When tetragonal Pb$_{3}$S$_{2}$Se (I4/mmm, tetragonal) (under biaxial strain of +1% in the (001) plane) is calculated with HSE06@PBE, the calculated energy band gap is 0.6 eV. When orthorhombic Rb$_{2}$AgSb (Cmcm, orthorhombic) (under biaxial strain of +0.8% in the (100) plane) is calculated with PET-OMat-S (machine-learned potential), the strain energy per atom is 0.538 meV atom⁻¹ and the half-trace of the in-plane stress tensor (compression negative) is 0.277 GPa. When Ba2ZrTiO6 (Pmm2) (at 9 GPa) is calculated with HSE, the calculated energy band gap is 3.9 eV. When Ba2ZrTiO6 (alloy, Pm-3m) at ambient pressure is measured, the band gap is 3.3 eV (diffuse reflectance). We ran GGA-PBE on a 2D slab of MoReS$_{4}$ and found that its cell parameter a is 3.143 Å, its unit-cell parameter b is 5.562 Å, its mean nearest-neighbour (NN) spacing is 2.397 Å, its vertical height h between the lowest and highest atoms is 3.267 Å, its d$_{min}$(Mo–first shell) is 2.407 Å and its distance from molybdenum to the furthest atom in its first coordination sphere is 2.465 Å.